{"compound": "Ba2RuFeO6", "space_group": "Fm-3m", "system": "ε_[111] = -0.75%, uniaxial", "method": "r2SCAN", "max. atomic spin moment ms [μB]": 4.035, "strain-induced change in total energy [meV atom⁻¹]": 0.686, "uniaxial stress (tension positive) [GPa]": -1.969}
{"compound": "BaFeS2O8", "space_group": "P-3m1", "system": "-0.75% uniaxial strain along [0001]", "method": "HSE06", "max. atomic spin moment ms [μB]": 3.648, "strain-induced change in total energy [meV atom⁻¹]": 0.150, "uniaxial stress (tension positive) [GPa]": -0.440}
{"compound": "ScCr2AlO6", "space_group": "R3", "method": "PBEsol+SOC", "max. atomic spin moment ms [μB]": 2.799, "largest absolute orbital contribution to an atom's magnetic moment [μB]": 0.029}
{"compound": "FeI3", "space_group": "R-3", "method": "r2SCAN+SOC", "max. atomic spin moment ms [μB]": 3.757, "largest absolute orbital contribution to an atom's magnetic moment [μB]": 0.096}
{"compound": "NiTiO3", "space_group": "R32", "system": "(0001) in-plane biaxial strain of -4.5%, no out-of-plane cell relaxation", "method": "HSE06", "remark": "not the ground state", "max. atomic spin moment ms [μB]": 1.662, "experiment": "unstrained NiTiO3 (R-3): ordered moment 2.3 μB (for Ni, neutron diffraction)"}
{"compound": "V2Nb2O7", "space_group": "C2/m", "method": "r2SCAN", "max. atomic spin moment ms [μB]": 2.516}
{"compound": "NiGaF6", "space_group": "R-3", "system": "AFM, alternating (10-10) planes", "method": "HSE06", "max. atomic spin moment ms [μB]": 0.894}
{"compound": "RbCrSe2", "space_group": "R-3m", "system": "parallel spins", "method": "HSE06", "max. atomic spin moment ms [μB]": 3.189}
{"compound": "CrBrI2", "space_group": "Ama2", "method": "N12-SX", "remark": "not the ground state", "max. atomic spin moment ms [μB]": 2.855}
{"compound": "Lu4Sc2IrO12", "space_group": "P1", "method": "r2SCAN+rVV10", "max. atomic spin moment ms [μB]": 1.365}
{"compound": "CoB4O7", "space_group": "Cmcm", "system": "FM state", "method": "r2SCANh", "max. atomic spin moment ms [μB]": 2.748}
{"compound": "Pb2CoTeO6", "space_group": "R-3", "method": "HSE06", "max. atomic spin moment ms [μB]": 2.748, "experiment": "Pb2CoTeO6 (P21/c): ordered moment 2.43 μB (for Co, at 5 K, by neutron diffraction, on a powder)"}
{"compound": "CoNb2O6", "space_group": "P42/mnm", "method": "LDA+U", "max. atomic spin moment ms [μB]": 2.650}
{"compound": "U3O8", "space_group": "P-62m", "system": "started as Amm2", "method": "optB86b-vdW+U", "max. atomic spin moment ms [μB]": 0.764}
{"compound": "Sn2MnSe3S3", "space_group": "Cm", "system": "+1.5% equibiaxial strain in (001)", "method": "r2SCAN+rVV10", "max. atomic spin moment ms [μB]": 3.390}
{"compound": "Cs2FeBrF6", "space_group": "I4/mmm", "system": "+2.4% [110] uniaxial strain, lateral dimensions fixed", "method": "LDA+U", "max. atomic spin moment ms [μB]": 4.155, "strain-induced change in total energy [meV atom⁻¹]": 2.063, "uniaxial stress (tension positive) [GPa]": 1.415}
{"compound": "TlAgMnSnI6", "space_group": "R3", "method": "r2SCAN", "max. atomic spin moment ms [μB]": 4.475}
{"compound": "LiZnFeO3", "space_group": "C2", "method": "r2SCAN", "max. atomic spin moment ms [μB]": 4.044}
{"compound": "Sc2NiGaO6", "space_group": "R3", "method": "HSE12s", "max. atomic spin moment ms [μB]": 1.425}
{"compound": "BaMnSb2", "space_group": "P4/nmm", "system": "with the lattice vectors of SrMnSb2", "method": "PBEsol", "max. atomic spin moment ms [μB]": 3.477, "experiment": "BaMnSb2 (I4/mmm): ordered moment 3.95 μB (for Mn, at 4 K, by neutron diffraction, on a single crystal)"}
{"compound": "CrSBr", "space_group": "Pmmn", "method": "v2-sregTM", "max. atomic spin moment ms [μB]": 2.923, "experiment": "ordered moment 3.09 μB (orthorhombic FeOCl-type, for Cr, 1.8 K, neutron powder diffraction)"}
{"compound": "RbCaVI2Cl4", "space_group": "C2", "system": "AFM, alternating (010) planes", "method": "WC", "max. atomic spin moment ms [μB]": 1.991}
{"compound": "tetragonal BiFeO3", "system": "ε_[100] = +1.5%, uniaxial", "method": "optB88-vdW", "max. atomic spin moment ms [μB]": 3.679, "experiment": "unstrained BiFeO3 (R3c): ordered moment 3.75 μB (for Fe)"}
{"compound": "Fe3N8", "space_group": "R-3m", "system": "uud spin arrangement", "method": "HSE06", "max. atomic spin moment ms [μB]": 1.001, "ΔE vs. the FM-start solution [meV per Fe atom]": 44.04}
{"compound": "KNaPuCl6", "space_group": "Cm", "system": "+3% equibiaxial strain in (001)", "method": "PBEsol", "max. atomic spin moment ms [μB]": 4.280, "strain-induced change in total energy [meV atom⁻¹]": 0.934, "⟨σ∥⟩ (tension positive) [GPa]": 0.256}
{"compound": "TiVF6", "space_group": "I4/mmm", "method": "rSCAN", "max. atomic spin moment ms [μB]": 2.383}
{"compound": "MoMnCrO6", "space_group": "P312", "method": "HSE06", "remark": "not the ground state", "max. atomic spin moment ms [μB]": 3.501}
{"compound": "Mg4VO5", "space_group": "I4/m", "system": "uud spin arrangement", "method": "HSE06", "max. atomic spin moment ms [μB]": 2.624, "E − E(FM start) [meV per V atom]": -28.67}
{"compound": "C6H16CoN10O8", "space_group": "P-1", "system": "(001) in-plane biaxial strain of +3.6%, no out-of-plane cell relaxation", "method": "HSE06+D3", "max. atomic spin moment ms [μB]": 2.763}
{"compound": "YTiTa2O8", "space_group": "I-4", "method": "r2SCAN", "max. atomic spin moment ms [μB]": 0.907}
{"compound": "MgVI4", "space_group": "C2/m", "system": "uud spin arrangement", "method": "LDA", "max. atomic spin moment ms [μB]": 2.590, "E − E(FM start) [meV per V atom]": -4.356}
{"compound": "trirutile Ta2VO6", "system": "+3% equibiaxial strain in (001)", "method": "HSE06", "remark": "not the ground state", "max. atomic spin moment ms [μB]": 2.143, "median optical transition energy [eV]": 6.552}